Simulation summary

At the DFT (LDA) level, Ag3Al [Imm2] shows a density of states within about 0.2 eV of the Fermi level of 0.274 states/eV per atom and a mean Fermi velocity of 10.33 10⁵ m/s.
At the DFT-PBEsol level, Zn3Ga5 [R-3m] shows a density of states within about 0.2 eV of the Fermi level of 0.341 states/eV per atom.
At the DFT-HSE06 level, YHfGe [P4/nmm] shows a formation energy of -0.76 eV per atom.
According to SCAN+rVV10, CsKAuCl [R3m] has a volume of 37.7 Å³ per atom.
Measurements on ZnO (phase not stated) find a band gap of 3.2 eV (near room temperature). According to M08-HX, zinc monoxide (ZnO) [P3m1] has a calculated band gap of 5.93 eV.
When unstrained TiS2 (P-3m1) is measured, the volume is 19.14 Å³/atom (diffraction). At the GFN1-xTB (tight binding) level, 1T-titanium disulphide (+2% uniaxial strain along [11-20]) (remark: doubtful: it relaxed to a cell whose proportions differ from the given one's by over 8%) shows a volume of 17.5 Å³ per atom.
According to DFT-PBEsol, Ca2Pt3Cu [R-3m] has a phonon-limited resistivity at 300 K of 20.1 μΩ cm.
According to LDA (VWN), Ta2V2WMo [P4mm] (on the lattice of Ta2V2WCr) has a density of states within about 0.2 eV of the Fermi level of 0.994 states/eV per atom.
At the DFT-HSE06 level, RhGe2 [Fm-3m] shows a calculated band gap of 0.00 eV.
At the DFT-r2SCAN level, ScAsSe3 [P21/m] (remark: doubtful) shows a mean electronic relative permittivity of 12.88 and a long-wavelength refractive index (mean over directions) of 3.589.
According to DFT-r2SCAN, Co7Al [Fm-3m] (+1.5% uniaxial strain along [001]) has a magnetic moment of 1.46 μB per atom.
In the lab, unstrained Li2O (Fm-3m) shows a density of 2.02 g/cm³. At the DFT-r2SCAN level, Li2O [Fm-3m] (+2.4% biaxial strain in the (110) plane) shows a density of 1.998 g/cm³, a mean distance to the nearest neighbour of 1.983 Å, a shortest distance from Li to its first shell of neighbours of 1.983 Å, a longest distance from Li to its first shell of neighbours of 2.028 Å and a strain normal to the (110) plane of -0.957 %.
At the DFT-PBEsol level, YBS3 [C2/m] shows a transverse speed of sound in a polycrystal of 3.248 km/s and an elastic Debye temperature of 415.2 K.
According to DFT-r2SCAN, zinc-blende beryllium telluride (+0.5% uniaxial strain along [001]) has a mean lattice thermal conductivity at 300 K of 77.62 W/(m K), a lattice thermal conductivity across the c axis at 300 K of 77.96 W/(m K), a lattice thermal conductivity along the c axis at 300 K of 76.94 W/(m K) and a mean lattice thermal conductivity at 300 K with a single isotope of each element of 154.5 W/(m K).
At the DFT-HSE06 level, Nb4B2SnO [P-6m2] shows a volume of 14.0 Å³ per atom.
At the DFT-PBEsol level, NbW5 [P-3m1] (remark: without LO-TO splitting) shows a highest zone-center phonon of 258 cm⁻¹.